Calculated properties

Formula & Symmetry & Case & Method & Atomic volume [Å^3/atom] & measured \\
\hline
Ga2InN3 & R3 & - & PBEsol & 12.7 & - \\
trigonal NiZn$_{5}$O$_{6}$ & P3m1 & -2% (0001) biaxial strain & rigid-ion Morse (force field) & 11.5 & - \\
Cu3Al3N2F6 & P-4m2 & at 8 GPa & PBE & 10.1 & - \\
monoclinic Ni$_{7}$AuIn$_{4}$ & P2/m & - & r2SCAN & 14.0 & - \\
scheelite SrWO$_{4}$ & I4$_{1}$/a & at 7.5 GPa & MACE-MPA-0 (machine-learned potential) & 14.1 & - \\
rhombohedral ordered Sc$_{0.6}$In$_{0.4}$N & R$\bar{3}$m & -2.4% (0001) biaxial strain & PET-OMAD-S (machine-learned potential) & 11.3 & - \\
rhombohedral CoFe & R$\bar{3}$m & - & EAM (force field) & 11.4 & CoFe (Pm-3m): volume = 11.66 Å³/atom (diffraction) \\
trigonal GaInAsN & P3m1 & - & LDA & 18.1 & - \\
trigonal ScLuAl$_{2}$O$_{6}$ & P$\bar{3}$m1 & at 5 GPa & PBEsol & 10.5 & - \\
rhombohedral PbB$_{2}$GeO$_{6}$ & R$\bar{3}$ & -3% (0001) biaxial strain & PBE & 11.3 & - \\
cubic BaZrPt$_{4}$ & F$\bar{4}$3m & - & PET-OMat-S (machine-learned potential) & 19.7 & - \\
orthorhombic CoNiSi$_{2}$ & Pmn2$_{1}$ & +1% (100) biaxial strain & PBE & 12.0 & - \\
tetragonal ZrMoRu$_{2}$N$_{2}$ & P4mm & - & PBEsol & 12.6 & - \\
Ge-III & - & uniaxially strained by -0.75% along [110] & GFN1-xTB (tight binding) & 22.3 & unstrained Ge (P43212): volume = 20.45 Å³/atom (diffraction) \\
ordered WTiSe0.5S0.5Te3 & No. 6 & -0.75% (001) biaxial strain & rev-vdW-DF2 & 24.6 & - \\
VSnSe4 & P-3m1 & -2.4% biaxial strain in the (0001) plane & PBE+D3(BJ) & 21.9 & - \\
As2GaAl2N5 & R3m & - & LDA & 12.6 & - \\
monoclinic InGaAsSb & Cm & - & r²SCAN+rVV10 & 28.3 & - \\
Sr2HfZrO6 & C2/m & - & MACE-MPA-0 (machine-learned potential) & 14.2 & - \\
monoclinic ordered Si$_{0.5}$Ge$_{0.5}$ & Cm & - & Tersoff (force field) & 21.3 & - \\
Li3Ag3Sn2 & R3m & -0.5% uniaxial strain along [1-100] & CHGNet 0.3.0 (machine-learned potential) & 18.5 & - \\
monoclinic AuCu$_{2}$AsSe$_{3}$S & Cm & uniaxially strained by -3% along [001] & PET-OMAD-S (machine-learned potential) & 21.3 & - \\
tetragonal CsLiCoF$_{4}$ & P4/mmm & at 1.5 GPa & PBE & 16.3 & - \\
TaNbCo6 & P4/mmm & +1.6% uniaxial strain along [001] & PBE & 12.0 & - \\